First-principles data

With PET-OMat-S (machine-learned potential), we obtain for Pb2SeTe (P4/mmm) (at 1.5 GPa) an arithmetic mean of the Voigt and Reuss shear moduli of 21.80 GPa, an isotropic Young's modulus in the Voigt–Reuss–Hill (VRH) scheme of 56.92 GPa, a C11 of 77.68 GPa, a C12 of 55.04 GPa, a C13 of 14.11 GPa and a C33 of 117.6 GPa.
Calculations on trigonal SiSn (P3m1, #156) (+1.5% biaxial strain in the (0001) plane) with DFT-PBE yield a mean density of states in a window of roughly ±0.2 eV centred on EF of 0.149 states/eV per atom, a strain energy Es of 3.577 meV/atom and an average in-plane stress (tensile positive) of 1.395 GPa.
Calculations on B2 cobalt aluminide with revTPSS yield a volume per atom of 11.2 A^3/atom.
Calculations on MgFe2O4 (Fd-3m) with DFT-PBE (remark: not the ground state) yield a mean density of states in a window of roughly ±0.4 eV centred on EF of 0.588 states/eV per atom, a spin polarization around the Fermi energy of 0.15 % and a largest on-site spin moment of 3.926 μB. Experimentally, MgFe2O4 (Fd-3m) has an ordered moment of 3.89 μB (spinel, for Fe, Fe3+ on tetrahedral A site, 14 mol% Mg on A sites, neutron diffraction).
With r2SCAN+rVV10, we obtain for orthorhombic NiPd₅Ge₃ (Amm2, #38) a mean density of states in a window of roughly ±0.2 eV centred on EF of 0.233 states/eV per atom.
Calculations on zinc-blende cadmium selenide (F4̄3m, #216) (-1% biaxial strain in the (001) plane) with DFT-PBEsol yield a hole conductivity effective mass (directional harmonic mean) of 0.121 m0, a strain energy Es of 0.822 meV/atom and an average in-plane stress (tensile positive) of -0.427 GPa. In the lab, unstrained CdSe (P63mc) shows a hole mass of 0.6 m_e (density-of-states).
With DFT-PBE, we obtain for cubic tetrairon nitride (Pm3̄m, #221) (+1% uniaxial strain along [001]) a mean density of states in a window of roughly ±0.2 eV centred on EF of 0.866 states/eV per atom, a spin polarization around the Fermi energy of -67.31 % and a largest on-site spin moment of 2.946 μB. In the lab, unstrained Fe4N (Pm-3m) shows an ordered moment of 2 μB (for Fe, face-centre site).
Calculations on Bi (Im-3m) with WC yield a mean density of states in a window of roughly ±0.2 eV centred on EF of 0.644 states/eV per atom and a mean carrier speed at the Fermi energy of 13.72 10⁵ m/s.
Calculations on Hf2NSe (Pmm2) (on the lattice of Hf2NS) with DFT (LDA) yield a mean density of states in a window of roughly ±0.2 eV centred on EF of 0.453 states/eV per atom and a mean carrier speed at the Fermi energy of 4.039 10⁵ m/s.
With DFT-PBE, we obtain for trigonal SnSi₄C₅ (P3m1, #156) (-2% uniaxial strain along [1-100]) a unit cell dimension a of 3.154 Å, a unit-cell edge length c of 13.18 Å, a crystallographic density Dx of 4.206 g/cc, a mean nearest-neighbor separation of 1.910 Å, a shortest bond length from C to its first coordination sphere of 1.853 Å and a first-shell C bond distance (max.) of 2.058 Å.
With MACE-MPA-0 (machine-learned potential), we obtain for rhombohedral Cd₂AsF (R3̄m, #166) (at 10 GPa) (remark: doubtful: it relaxed to a cell whose proportions differ from the given one's by over 8%) a volume per atom of 16.5 A^3/atom.
With HSE06@PBE, we obtain for tetragonal PbZrBa₂O₆ (P4/mmm, #123) (+1% biaxial strain in the (110) plane, other dimensions held) (remark: doubtful: the step to a band edge, which was taken from another method's bands, may not hold here) a calculated energy gap of 2.49 eV.
With DFT-PBE, we obtain for Rb2PtC2 (P-3m1) (remark: doubtful) a static dielectric constant κ of 13.9.
Calculations on CrAl2B6 (R-3m) with MACE-MPA-0 (machine-learned potential) (remark: without LO-TO splitting) yield a highest optical phonon frequency at Γ of 856 cm-1.
Calculations on Co (Fm-3m) with DFT-PBE yield a C12 of 187.2 GPa, a C44 of 145.3 GPa, a largest on-site spin moment of 1.696 μB, a ν (Hill average) of 0.307, a polycrystalline P-wave velocity of 6.319 km s⁻¹ and a transverse elastic wave velocity in the polycrystal of 3.335 km s⁻¹. Experimentally, it has a C12 of 160 GPa (298 K), a C44 of 92 GPa (298 K) and a Poisson's ratio of 0.337 (β (fcc), 298 K). Experimentally, Co (P63/mmc) has a transverse speed of sound of 3.1 km/s (293 K). Experimentally, Co (cubic close-packed (fcc), nanocrystalline, Fm-3m) has an ordered moment of 1.8 μB (film, 21.6 nm, for Co, 300 K, SQUID magnetometry). Experimentally, Co (hcp, P63/mmc) has a longitudinal speed of sound of 5730 m/s (293 K).
Calculations on InGaNAs (Cm) with DFT (r2SCAN) yield a mean density of states in a window of roughly ±0.4 eV centred on EF of 0.112 states/eV per atom.
With SevenNet-l3i5 (machine-learned potential), we obtain for Ba2Sb2O5 (P21/c) (remark: without LO-TO splitting) a highest optical phonon frequency at Γ of 655 cm-1.
Calculations on LiAgCl2 (Pmn21) with DFT (r2SCAN) yield an electron effective mass of 0.44 m0.
With PET-MAD-S 1.6 (machine-learned potential), we obtain for rhombohedral Ag₃LiH₄F₈ (R3̄m, #166) (at 1.5 GPa) a volume per atom of 12.0 A^3/atom.
Calculations on full-Heusler NbFe2Al (Fm-3m) (-0.75% biaxial strain in the (001) plane) with DFT-PBEsol yield a frequency of the lowest Γ-point optical mode (negative values denote imaginary frequencies) of 236.8 cm-1.
With DFT-PBE, we obtain for orthorhombic Ca₃AsSb (Pmm2, #25) (-1% biaxial strain in the (001) plane) (remark: doubtful) a mean high-frequency relative permittivity of 6.707 and a static refractive index n(0) averaged over directions of 2.590.
Calculations on orthorhombic RuMgO₃ (Pnma, #62) with MACE-MPA-0 (machine-learned potential) yield an arithmetic mean of the Voigt and Reuss shear moduli of 57.31 GPa, an isotropic Young's modulus in the Voigt–Reuss–Hill (VRH) scheme of 155.4 GPa, an energy relative to the R3̄ phase of -9.91 meV/atom, a ν (Hill average) of 0.356, a polycrystalline P-wave velocity of 6.781 km s⁻¹ and a transverse elastic wave velocity in the polycrystal of 3.208 km s⁻¹.
With MACE-MPA-0 (machine-learned potential), we obtain for tetragonal SnWS₄ (I4̄, #82) a frequency of the lowest Γ-point optical mode (negative values denote imaginary frequencies) of -32.40 cm-1.
Calculations on monoclinic AlGaIn₂As₄ (Cm, #8) (+4.5% shear strain between [100] and [010]) with DFT-PBE yield a strain energy Es of 4.097 meV/atom and a shearing stress of 1.104 GPa.
Calculations on tetragonal MoWO₆ (P4mm, #99) with DFT-PBE yield a volume per atom of 14.5 A^3/atom.
Calculations on monoclinic KNaH₂O₂ (Pm, #6) with DFT-PBEsol yield an E_form of -1.33 eV/atom.
With DFT (r2SCAN), we obtain for Ga2AlPAs2 (I-4m2) an E_form of -0.52 eV/atom.
With DFT-PBEsol, we obtain for cubic CoMo₂ (Fm3̄m, #225) a mean density of states in a window of roughly ±0.2 eV centred on EF of 1.272 states/eV per atom.
Calculations on tetragonal YSc₄N₅ (I4/mmm, #139) with DFT (r2SCAN) yield a frequency of the lowest Γ-point optical mode (negative values denote imaginary frequencies) of 111.6 cm-1.
With DFT-PBEsol, we obtain for BaAuTeF (P4/nmm) (remark: without LO-TO splitting) a highest optical phonon frequency at Γ of 226 cm-1.
With PBEsol+D3(BJ), we obtain for trigonal Sn₄S₇Se (P3m1, #156) (+1.5% uniaxial strain along [0001]) an electron effective mass of 0.34 m0.
Calculations on hexagonal Ge₃P₄ (P6₃/m, #176) with DFT-PBE (remark: doubtful) yield an E_form of 0.23 eV/atom.